First-principles data

Compound  Space group  System  lab value  Theory  Remark  Result
AgInBr₂I₂  P2/m  -  -  optB86b-vdW  -  computed minimum direct band gap 0.836 eV
CrTaSe₄  P6̄m2  -  -  LDA (VWN)  doubtful: a missing or small moment may come from starting with too little spin, or none  density of states within about 0.2 eV of the Fermi energy 0.472 states/eV per atom
Nb₃Se₄  -  2D sheet, on the lattice of Bi3Se4  -  GGA-PBE  -  avg. NN distance rNN 2.681 Å; vertical distance between the top and bottom atoms 5.702 Å; mean bond length between the Nb site and its 6 nearest neighbours 2.681 Å
ZrSi₂O₆  C222  +1% uniaxial strain along [100]  -  PET-OMAD-S (machine-learned potential)  -  volume 17 Å^3/atom
TiNbV₂N₄  P3m1  -4.5% biaxial strain in the (0001) plane  -  GGA-PBEsol  -  strain along the (0001) plane normal 9.200 %
WNbSi₂  Pmc2₁  -  -  SevenNet-0 (machine-learned potential)  -  formation energy per atom -0.4 eV per atom
Ag5CuSn2  Pm  +1.5% uniaxial strain along [100]  -  GGA-PBE  -  maximum first-shell bond length around tin 3.072 Å; mean ε_trans -0.524 %
rhombohedral chromium trichloride  -  -  saturation moment per atom 0.75 μB (rhombohedral low-temperature phase, in a saturating field, 2 K, magnetization)  rev-vdW-DF2  -  magnetic moment per atom 0.8 μB/atom